First-principles data

At the DFT (r2SCAN) level, MnFe2Co (space group #139) (remark: doubtful: it relaxed to a cell whose proportions differ from the given one's by over 8%) shows a D(E) averaged from about 0.2 eV below to about 0.2 eV above EF of 0.706 states/eV per atom, a mean carrier speed at the Fermi energy of 4.047 10⁵ m/s, a spin polarization around the Fermi energy of -53.58 %, an elastic stiffness c11 of 98.73 GPa, an elastic stiffness c12 of 242.8 GPa and an elastic stiffness c13 of 95.22 GPa.

At the DFT (r2SCAN) level, NbMoSi4 (space group #12) (at 3 GPa) shows a D(E) averaged from about 0.2 eV below to about 0.2 eV above EF of 0.262 states/eV per atom.

According to hybrid DFT (HSE06), MoSbAs (space group #12) has a D(E) averaged from about 0.2 eV below to about 0.2 eV above EF of 0.277 states/eV per atom.

According to LAK, Ti2LiSb3 (space group #115) has a D(E) averaged from about 0.2 eV below to about 0.2 eV above EF of 0.579 states/eV per atom.

According to hybrid DFT (HSE06), Ta2WV2C5 (space group P3m1) has a D(E) averaged from about 0.2 eV below to about 0.2 eV above EF of 0.586 states/eV per atom.

At the hybrid DFT (HSE06) level, RuNiCuAl2 (space group #107) (+2.4% uniaxial strain parallel to [110]) shows a D(E) averaged from about 0.2 eV below to about 0.2 eV above EF of 0.279 states/eV per atom.

At the DFT (r2SCAN) level, Sr2Cr3As2O2 (space group #119) (at 8 GPa) shows a D(E) averaged from about 0.2 eV below to about 0.2 eV above EF of 0.243 states/eV per atom, a spin polarization around the Fermi energy of 4.94 % and a maximum local spin moment of 3.231 μB. In experiments on Sr2Cr3As2O2 (I4/mmm) at ambient pressure, the ordered moment is 3.1 μB (for Cr, 4 K, neutron powder diffraction).

At the r2SCAN+rVV10 level, ScTiPd4Al2 (space group #123) shows a D(E) averaged from about 0.2 eV below to about 0.2 eV above EF of 0.537 states/eV per atom.

According to HSE12s, cubic BaMoO3 (-0.5% uniaxial strain parallel to [001]) has a D(E) averaged from about 0.2 eV below to about 0.2 eV above EF of 0.327 states/eV per atom, a ΔE vs. the undeformed cell of -0.125 meV atom⁻¹ and an axial stress under uniaxial loading (tensile positive) of 0.055 GPa.

According to hybrid DFT (HSE06), AgRu2 (space group #140) has a D(E) averaged from about 0.2 eV below to about 0.2 eV above EF of 0.591 states/eV per atom.

According to r2SCAN+SOC, Ti2W3 (space group R-3m) has a D(E) averaged from about 0.2 eV below to about 0.2 eV above EF of 1.076 states/eV per atom.

At the BLYP level, Nb2AlSiGe (space group #44) (remark: doubtful: it relaxed to a cell whose proportions differ from the given one's by over 8%) shows a D(E) averaged from about 0.2 eV below to about 0.2 eV above EF of 0.458 states/eV per atom.

At the hybrid DFT (HSE06) level, Sb3GaN2As2 (space group #38) (cell parameters taken from In3GaN2As2) shows a D(E) averaged from about 0.2 eV below to about 0.2 eV above EF of 0.301 states/eV per atom.

At the optB88-vdW level, Sc3C2 (space group P-3m1) shows a D(E) averaged from about 0.2 eV below to about 0.2 eV above EF of 0.454 states/eV per atom.

At the DFT (r2SCAN) level, PtCu2Al (space group #216) shows a D(E) averaged from about 0.2 eV below to about 0.2 eV above EF of 0.303 states/eV per atom, a mean carrier speed at the Fermi energy of 10.63 10⁵ m/s, an isotropically averaged Drude plasma energy of 8.364 eV and a product of resistivity and electron mean free path, averaged over directions of 7.573 10⁻¹⁶ Ω m².

According to rev-vdW-DF2, Mo2TiTe6 (space group #12) (cell parameters taken from Zr2TiTe6) has a D(E) averaged from about 0.2 eV below to about 0.2 eV above EF of 0.605 states/eV per atom.